{"formula": "cubic V3Ni2Si", "sg": "Fd-3m, cubic", "case": "(111) slab", "xc": "r2SCAN meta-GGA", "workfunction [eV]": 4.82}
{"formula": "WMn2Zn", "sg": "Fm-3m", "xc": "DFT (PBEsol)", "ΔH_f [eV per atom]": 0.10}
{"formula": "Ba4Cu3O6(O2)", "sg": "Cmcm", "xc": "r2SCAN+U+rVV10", "total magnetic moment per atom [μB per atom]": 0.00}
{"formula": "orthorhombic Li5AlTe4", "sg": "Pmmn, orthorhombic", "case": "(110) slab, against: InP", "xc": "band alignment (HSE06, as a correction to r2SCAN+rVV10)", "E_CBM − E_CBM(InP) for the most stable facet in HSE06 [eV]": 0.81, "HSE06 hole injection barrier from InP at the lowest-energy surface [eV]": 0.84, "minimum band offset relative to InP (HSE06) [eV]": 0.81}
{"formula": "Li3Ti3V5Co8Si8", "sg": "Pmm2", "case": "(001) surface, no spin", "xc": "r2SCAN meta-GGA", "remark": "may be polar", "specific surface energy [J/m2]": 2.66}
{"formula": "orthorhombic Na2Ni3Ge5", "sg": "Ibam, orthorhombic", "xc": "r2SCAN+rVV10", "ΔH_f [eV per atom]": -0.18}
{"formula": "triclinic YBi7W2Te2O24", "sg": "P1, triclinic", "xc": "r2SCAN+U", "G-modulus [GPa]": 60, "modulus of elasticity [GPa]": 146}
{"formula": "tetragonal MnNb2O3", "sg": "P4/mmm, tetragonal", "xc": "DFT (PBEsol)", "bulk modulus [GPa]": 240}
{"formula": "cubic Li5ScF8", "sg": "P4332, cubic", "xc": "r2SCAN meta-GGA", "ΔH_f [eV per atom]": -3.46}
{"formula": "cubic Cs16TlAg8Bi7Cl48", "sg": "Fm-3m, cubic", "xc": "HSEsol", "atomic volume [A^3/atom]": 30.4}
{"formula": "ThTi6S14", "sg": "R-3", "xc": "HSE06+D3", "atomic volume [A^3/atom]": 21.3}
{"formula": "wolframite-type gallium tantalate", "experiment": "band gap 4.61 eV (powder, diffuse reflectance)", "xc": "HSE06 hybrid DFT", "calculated smallest valence-to-conduction band separation at the same k-point [eV]": 5.38, "calculated electronic band gap E_g with SOC included [eV]": 5.17}
{"formula": "cubic FeCoAs", "sg": "F-43m, cubic", "case": "(211) slab", "xc": "r2SCAN meta-GGA", "specific surface energy [J/m2]": 1.66}
{"formula": "cubic cesium hydride", "sg": "Pm-3m, cubic", "experiment": "bulk modulus 14.2 GPa (8-coordinate, high-pressure phase)", "xc": "r2SCAN+rVV10", "bulk modulus [GPa]": 16}
{"formula": "cubic In3Bi", "sg": "Pm-3m, cubic", "case": "(211) slab", "xc": "r2SCAN+rVV10", "remark": "perhaps lowered by a distortion", "specific surface energy [J/m2]": 0.47}
{"formula": "orthorhombic Li2Ga2TiGeO8", "sg": "P2221, orthorhombic", "xc": "HSE06 hybrid DFT", "calculated band gap [eV]": 4.79}
{"formula": "Cs2LiAlAs2", "sg": "Ibam", "xc": "HSE06 hybrid DFT", "calculated smallest valence-to-conduction band separation at the same k-point [eV]": 2.25, "calculated electronic band gap E_g with SOC included [eV]": 2.11}
{"formula": "triclinic copper(I) selenide", "sg": "P-1, triclinic", "xc": "r2SCAN meta-GGA", "bulk modulus [GPa]": 48}
{"formula": "orthorhombic tantalum monoboride", "sg": "Pnma, orthorhombic", "experiment": "TaB (Cmcm): band gap 0 eV (a metal, no gap)", "xc": "r2SCAN meta-GGA", "calculated band gap [eV]": 0.00}
{"formula": "half-Heusler ScAuSn", "sg": "F-43m", "case": "elements: metals", "xc": "r2SCAN meta-GGA", "lowest energy change on exchanging the positions of two dissimilar atoms [eV]": 2.98}
{"formula": "LiAl7As6S2", "sg": "Pbam", "xc": "r2SCAN+rVV10", "density ρ [g/cm³]": 3.33, "formation energy ΔE_cp relative to the most competing phases [meV atom⁻¹]": 22, "cohesive energy of the solid [eV per atom]": 4.07}
{"formula": "tetragonal Mn3FeCo4Sb2", "sg": "I4/mmm, tetragonal", "xc": "r2SCAN meta-GGA", "remark": "the magnetic order is undecided", "total magnetic moment per atom [μB per atom]": 1.95}
{"formula": "tetragonal ordered BaSc2OsSn0.5Ge0.5", "sg": "P4/nmm, tetragonal", "xc": "r2SCAN meta-GGA", "E_surf for the lowest-energy termination of the most easily formed face [J/m2]": 0.24, "work function of the most stable termination of the lowest-energy surface [eV]": 1.65}
{"formula": "rhombohedral ordered Mg0.25Cd0.25Zn0.5Se", "sg": "R3m, rhombohedral", "xc": "r2SCAN+rVV10", "total magnetic moment per atom [μB per atom]": 0.00}
{"formula": "tetragonal Ra4Nb6O13", "sg": "P4, tetragonal", "case": "(001) slab", "xc": "r2SCAN meta-GGA", "specific surface energy [J/m2]": 0.58}
{"formula": "CaHf2SiO7", "sg": "Cmcm", "xc": "HSEsol", "total magnetic moment per atom [μB per atom]": 0.00}
{"formula": "V5Mn4Fe2", "sg": "I4/mmm", "case": "(102) surface", "xc": "r2SCAN meta-GGA", "specific surface energy [J/m2]": 2.50}
{"formula": "Pd19Tl5", "sg": "Pmmm", "case": "(312) surface", "xc": "r2SCAN meta-GGA", "non-dissociative H2O adsorption energy with the r2SCAN functional [eV]": -0.38}
{"formula": "tetragonal Ta2Os5GeB2", "sg": "P4/mbm, tetragonal", "xc": "r2SCAN meta-GGA", "atomic volume [A^3/atom]": 13.0}
{"formula": "Li2Y14SnSi15", "sg": "Pmm2", "xc": "r2SCAN meta-GGA", "calculated band gap [eV]": 0.00}
{"formula": "orthorhombic La2Zn2O5", "sg": "Pnma, orthorhombic", "xc": "r2SCAN+U", "ΔH_f [eV per atom]": -2.80}
{"formula": "AgAlGeS4", "sg": "I-4", "xc": "HSE06 hybrid DFT", "ΔH_f [eV per atom]": -0.68}